{"compound": "HgSO4", "system": "two-dimensional structure", "method": "HSE06@PBE", "valence band maximum below the vacuum level [eV]": 8.7}
{"compound": "alpha-VSr2O4 (001)", "space_group": "I4/mmm, #139", "system": "6.4 Å slab", "method": "MACE-MPA-0 (machine-learned potential)", "surface energy σ [J m-2]": 0.6}
{"compound": "Zr2LaNaO6", "space_group": "Imm2, #44", "system": "N_O defect (site 2 of 3), sublattice concentration 1/18", "method": "PBEsol", "total spin moment m_s of the cell [μ_B]": 0.999, "largest atomic spin magnetic moment [μ_B]": 0.507}
{"compound": "BiSbSe3", "system": "Ti substituting for Bi in a sheet, 1 in 4", "method": "HSE06", "remark": "doubtful: the run may have ended in a false, metastable or unconverged electronic or spin state", "calculated largest energy gap near the Fermi level [eV]": 0.914, "calculated energy of the lowest unoccupied state relative to the highest occupied state [eV]": 0.914, "total spin moment m_s of the cell [μ_B]": 0.193, "largest atomic spin magnetic moment [μ_B]": 0.834}
{"compound": "wurtzite ZnSe (10-10)", "space_group": "P6_3mc, #186", "system": "3.4 Å slab", "method": "PBE+D3(BJ)", "calculated band gap E_g [eV]": 2.6, "lab value": "bulk ZnSe (wurtzite, P63mc): band gap = 2.8 eV"}
{"compound": "NbP (110)", "space_group": "I4_1md, #109", "system": "8.2 Å slab", "method": "vdW-DF-C09", "remark": "doubtful: it includes the strain energy of another functional's geometry", "surface energy σ [J m-2]": 2.7}
{"compound": "TiPt3Si4", "space_group": "Pm", "method": "PBEsol", "average DOS within approximately ±0.4 eV of the Fermi level [states/eV per atom]": 0.496}
{"compound": "Sb2Se2Te", "space_group": "R-3m, #166", "system": "two-dimensional structure, 2-layer", "method": "r2SCAN+D3(BJ)", "remark": "doubtful: the k-points may have missed a band edge, or a crossing of bands", "calculated band gap E_g [eV]": 0.7}
{"compound": "bcc Rb", "method": "PET-OMat-S (machine-learned potential)", "cell volume per atom [Å3/atom]": 90, "lab value": "volume = 88.23 Å³/atom (77 K, diffraction)"}
{"compound": "AlCo2Nb", "space_group": "P4/mmm, #123", "method": "r2SCAN", "average DOS within approximately ±0.2 eV of the Fermi level [states/eV per atom]": 0.678, "mean magnitude of the group velocity on the Fermi surface [10⁵ m/s]": 4.136}
{"compound": "bismuthinite (Bi2S3)", "space_group": "Pnma", "method": "r2SCAN", "total (electronic + ionic) dielectric constant": 64, "lab value": "static permittivity = 100 (single crystal)"}
{"compound": "SnSiGe2S8", "space_group": "C2, #5", "method": "PBEsol", "formation enthalpy [eV per atom]": -0.4}